DFT results

With GGA-PBEsol, we obtain for Ga4PAs2Sb (space group Amm2) an average volume per atom of 23.4 Å^3/atom.

With GGA-PBEsol, we obtain for Os2YGeAs (space group I4mm) an average volume per atom of 17.4 Å^3/atom.

With optB88-vdW, we obtain for rock-salt ZnO (space group Fm-3m) an average volume per atom of 10.0 Å^3/atom. In experiments on ZnO (P63mc), the volume is 11.90 Å³/atom (293 K, diffraction).

Calculations on MnPd7 (space group Fm-3m) with HSE (remark: not the ground state) yield an average volume per atom of 15.0 Å^3/atom.

With HSE, we obtain for Zn2AuLaGe (space group Fmm2) an average volume per atom of 20.4 Å^3/atom.

Calculations on Mo2W2Te5SSe2 (space group Pm) with r2SCAN+rVV10 yield an average volume per atom of 23.5 Å^3/atom.

Calculations on Mo2TaHfC4 (space group Cmmm) with HSE yield an average volume per atom of 10.9 Å^3/atom.

With MS2, we obtain for Be5Zr (space group P6/mmm) an average volume per atom of 10.3 Å^3/atom.

With MACE-MPA-0 (machine-learned potential), we obtain for Zr2PdCu (space group P4/mmm) an average volume per atom of 18.2 Å^3/atom.

Calculations on AgPdY2 (space group Fm-3m) with HSEsol yield an average volume per atom of 22.0 Å^3/atom.

With TPSS, we obtain for ScSi (space group Pnma) an average volume per atom of 17.9 Å^3/atom.

Calculations on Ba3Ca2Bi2O2 (space group P-4m2) with HSE yield an average volume per atom of 30.5 Å^3/atom.

With SOGGA, we obtain for Lu10CuAu (space group I4/mmm) an average volume per atom of 25.1 Å^3/atom.

With r2SCAN+D3(BJ)-ATM, we obtain for Y2GeSi2 (space group Immm) an average volume per atom of 20.5 Å^3/atom.

Calculations on Ca2In3GaTe8 (space group Pm) (+3.6% biaxial strain in the (010) plane) with BLYP yield an average volume per atom of 41.1 Å^3/atom.

Calculations on Ba2Cl5 (space group Ibam) with PET-MAD-S 1.6 (machine-learned potential) yield an average volume per atom of 28.3 Å^3/atom.